First-principles data

According to GGA-PBEsol, HgK2SeTe [P21/m, no. 11] has an atomic volume of 36.8 Å^3/atom.
At the TM level, an atomically thin sheet of CoNbTe2 [P3m1, no. 156] (layer number N = 1) (remark: doubtful: it includes the strain energy of another functional's geometry) shows a formation enthalpy of -0.40 eV per atom.
At the LDA level, Cl substituting for O in Y4O [Pm-3m] (1 in 8) shows a density of states N(E) averaged over approximately EF ± 0.4 eV of 1.193 states/eV per atom.
According to GGA-PBEsol, Re substituting for Mo (site 2 of 4) in a sheet of TiMo4S8Se2 (1 in 8) (remark: doubtful) has a total magnetization of the cell of 0.331 μB and a largest on-site spin moment of 0.057 μB.
According to LDA, PtMg2 [I4/mcm, no. 140] (remark: doubtful: it includes the strain energy of another functional's geometry) has a formation enthalpy of -0.71 eV per atom. When it is measured, the formation enthalpy is -195.6 kJ/mol (powder, 298 K, solution calorimetry in tin).
At the GGA-PBEsol level, PtIrCaSi2 [P4/nmm, no. 129] shows an elastic tensor component C33 of 220.2 GPa, an elastic tensor component C44 of 61.51 GPa, a Voigt-Reuss-Hill Poisson ratio ν_VRH of 0.317, a longitudinal sound speed in the polycrystalline material of 5.005 km s⁻¹, an aggregate shear-wave velocity VS of 2.589 km s⁻¹ and a θD from elastic constants of 337.0 K.
According to r²SCAN, a (110)-oriented surface of Rh4Sc4Y5 [I4/m, no. 87] (d_slab = 8.3 Å) has a mean nearest-neighbour distance of 2.781 Å, a distance between the top and bottom atomic planes of the slab of 8.021 Å and a minimum interatomic distance of 2.555 Å.
According to r²SCAN, a (110)-oriented surface of HgIn4Te3 [P2/c, no. 13] (d_slab = 11.1 Å) has a surface energy of 0.28 J/m2.
According to GGA-PBEsol, CoFe4Mn3 [Pmm2, no. 25] (remark: doubtful) has a mean interatomic distance between cobalt and its 12 nearest neighbouring atoms of 2.417 Å.
At the r²SCAN level, substitutional Cd on the Hg site (site 2 of 2) in Hg3BeTe4 [I-42m, no. 121] (substituted fraction x = 1/12) shows a computed widest band gap in the vicinity of the Fermi level of 0.483 eV and a computed ε(lowest unoccupied) − ε(highest occupied) of 0.483 eV.
According to HISS, a thin (100)-oriented layer of NiScC2 (approximately 8 Å thick) has a density of states N(E) averaged over approximately EF ± 0.2 eV of 0.255 states/eV per atom.
At the HSE06 level, a (010)-oriented surface of Sr2ZnPBi [P21/m, no. 11] (d_slab = 4.5 Å) shows a computed band gap of 1.60 eV.
At the SG4 level, a (110)-oriented surface of Ti6C3N2 [C2/m, no. 12] (d_slab = 13.0 Å) shows a work function of 2.75 eV.
At the GGA-PBEsol level, a (100)-oriented surface of orthorhombic CrB (d_slab = 7.2 Å) shows a mean nearest-neighbour distance of 1.934 Å, a distance between the top and bottom atomic planes of the slab of 5.762 Å and a minimum interatomic distance of 1.724 Å.
According to rVV10, substitutional I on the Se site (6-fold site) in Sb2Se2Te [R3m, no. 160] (substituted fraction x = 1/14) has a substitution energy of 0.21 eV.
At the GGA-PBEsol level, a neutral Al vacancy (site 3 of 4) in TiTaPt2Al4 [Pmm2] (32-atom cell) shows a density of states N(E) averaged over approximately EF ± 0.4 eV of 0.739 states/eV per atom.
At the GGA-PBEsol level, a thin (100)-oriented layer of SrO2 (t ≈ 10 Å, outermost O atoms replaced with S) shows a valence band maximum below the vacuum level of 5.19 eV.
According to HSE06, substitutional Ga on the Sn site in a sheet of SnInTe (substituted fraction x = 1/8) has a computed widest band gap in the vicinity of the Fermi level of 0.653 eV and a computed ε(lowest unoccupied) − ε(highest occupied) of 0.000 eV.
According to BLYP, neutral interstitial Ti in TiMg7H16 [Fm-3m, no. 225] (24-atom host supercell, chemical potentials taken from the elemental phases) (remark: doubtful: it includes the strain energy of another functional's geometry) has a formation energy of 1.69 eV.
According to HSE06, Se substituting for O (3-fold site) in fergusonite LuNbO4 [C2/c] (1 in 16) has a computed widest band gap in the vicinity of the Fermi level of 3.413 eV and a computed ε(lowest unoccupied) − ε(highest occupied) of 3.413 eV.
At the SCAN+rVV10 level, the (100) surface of LuAgTe2 [P-421m] (13.7 Å film) shows a computed direct band gap of 1.109 eV.
According to PET-MAD-S 1.6 (machine-learned potential), Zn3PdRh2 [P4/mmm, no. 123] has a formation enthalpy of -0.53 eV per atom.
At the HSE06 level, a neutral missing O atom (next to 1 Co and 1 Ge) in melilite-type CoBa2Ge2O7 (24-atom host supercell, chemical potentials taken from the elemental phases) (remark: doubtful: it includes the strain energy of another functional's geometry) shows a formation energy of 3.91 eV.
At the MACE-MPA-0 (machine-learned potential) level, BiMg4SbP2O12 [Amm2, no. 38] shows an aggregate shear-wave velocity VS of 2.923 km s⁻¹ and a θD from elastic constants of 416.9 K.
At the r2SCAN+D3(BJ) level, an atomically thin sheet of ZrNa2Cl6 [R-3, no. 148] (3L) shows a conduction band minimum below the vacuum level of 4.26 eV.
According to r2SCAN+D3(BJ), substitutional Cu on the Hg site in HgAg2GeSe2Te2 [C2, no. 5] (substituted fraction x = 1/4) (remark: doubtful: it includes the strain energy of another functional's geometry) has a substitution energy of 0.52 eV.
At the HSE06 level, a neutral missing Si atom (next to 5 Si, 1 Ti and 4 V) in V2TiSi6 [C222, no. 21] (36-atom host supercell, chemical potentials taken from the elemental phases) (remark: doubtful: it includes the strain energy of another functional's geometry) shows a formation energy of 3.05 eV.
According to HISS, ordered Ga0.4Al0.6 [R-3m, no. 166] has a computed band gap of 0.00 eV.
According to HSEsol, NaRb2As [P63/mmc, no. 194] has a computed band gap of 0.56 eV.
According to r2SCAN+rVV10, a neutral Mn-on-Cl antisite in HMnOCl [Cmc21] (32-atom cell) has a total magnetization of the cell of 4 μB and a largest on-site spin moment of 4.375 μB.
At the GGA-PBEsol level, HgPb3Sn2Se6 [C2/m, no. 12] shows a formation enthalpy of -0.42 eV per atom.
At the r²SCAN level, a neutral missing Hf atom (site 2 of 2) in VHf4C5 [R-3m, no. 166] (30-atom host supercell, chemical potentials taken from the elemental phases) shows a formation energy of 8.40 eV.